Cu₂InGaO₄ in P2/m, No. 10 / HLE17 / theoretical VBM–CBM gap: 1.1 eV
IrCu₈ in I4/mmm, No. 139, -1.5% uniaxial strain along [110] / r2SCAN / theoretical VBM–CBM gap: 0.0 eV
CuAl2-type In2Cu in I4/mcm / HSE06 / theoretical VBM–CBM gap: 0.0 eV
Mg₂Cd₃Te₅ in R3m, No. 160, -2% biaxial strain in the (10-10) plane / HSE06 / theoretical VBM–CBM gap: 2.0 eV [experiment: Cd0.6Mg0.4Te (alloy, F-43m): band gap = 2.35 eV (film, 5 K)]
tetragonal germanium(IV) oxide, +4.5% shear strain between [001] and [100] / DD-r2SCANH / theoretical VBM–CBM gap: 4.7 eV [experiment: unstrained GeO2 (rutile, P42/mnm): band gap = 4.68 eV (10 K, optical absorption)]
AlSnSe₂ in I4/mcm, No. 140 / HSE06 / theoretical VBM–CBM gap: 0.0 eV
In₃Al₂P₄As in Imm2, No. 44 / PBEsol / theoretical VBM–CBM gap: 1.1 eV
ScYO₃ in R-3, No. 148 / optB86b-vdW / theoretical VBM–CBM gap: 4.4 eV [experiment: ScYO3 (amorphous): band gap = 6.0 eV (film)]
Y₂TeSeF₂ in C2/m, No. 12 / DD-RSH-CAM / theoretical VBM–CBM gap: 1.9 eV
Ta5In3 in Cmmm / rSCAN / theoretical VBM–CBM gap: 0.0 eV
Sr₆Bi₃IBr₂ in C2/m, No. 12, +4.5% biaxial strain in the (001) plane / DD-RSH-CAM / theoretical VBM–CBM gap: 1.7 eV
Y3GaSe2 in Immm, +2% biaxial strain in the (001) plane, other dimensions held / HSE06 / theoretical VBM–CBM gap: 0.0 eV
CdHgSe₂ in Cm, No. 8 / N12 / theoretical VBM–CBM gap: 0.0 eV
IrPtRu₂Ni₄Si₄ in I4mm, No. 107 / PBEsol+SOC / theoretical VBM–CBM gap: 0.0 eV
Sc₃VP₄ in P3m1, No. 156 / PBEsol+DMFT / theoretical VBM–CBM gap: 0.0 eV
rhombohedral tetraaluminium tricarbide in R-3m, No. 166, +0.75% biaxial strain in the (11-20) plane / DD-r2SCANH / theoretical VBM–CBM gap: 2.3 eV [experiment: unstrained Al4C3 (R-3m): band gap = 3.0 eV (approximate value)]
β-beryllium monoxide, +2.4% biaxial strain in the (001) plane, other dimensions held / DD-PBE0 / theoretical VBM–CBM gap: 10.2 eV [experiment: unstrained BeO (bromellite, P63mc): band gap = 10.2 eV]
InGa6As5Sb2 in Imm2 / rVV10 / theoretical VBM–CBM gap: 0.0 eV
LiK₂BiF₆ in R-3, No. 148 / WC / theoretical VBM–CBM gap: 4.7 eV
Ni₃In₂Se₂ in R-3m, No. 166, -2.25% biaxial strain in the (11-20) plane, other dimensions held / r2SCAN+rVV10 / theoretical VBM–CBM gap: 0.0 eV
CoCuIn₂ in Imm2, No. 44 / HSE06 (remark: doubtful: the cell isn't fully relaxed) / theoretical VBM–CBM gap: 0.0 eV
PtAu in Pmma, No. 51 / r2SCAN / theoretical VBM–CBM gap: 0.0 eV [experiment: Au0.5Pt0.5 (alloy): band gap = 0 eV (metallic, no gap)]
ZrVCu in Imma, No. 74, on the lattice of ZrVIr / SCAN / theoretical VBM–CBM gap: 0.0 eV
Mg₄GeSn in R-3m, No. 166 / HSE06 / theoretical VBM–CBM gap: 0.3 eV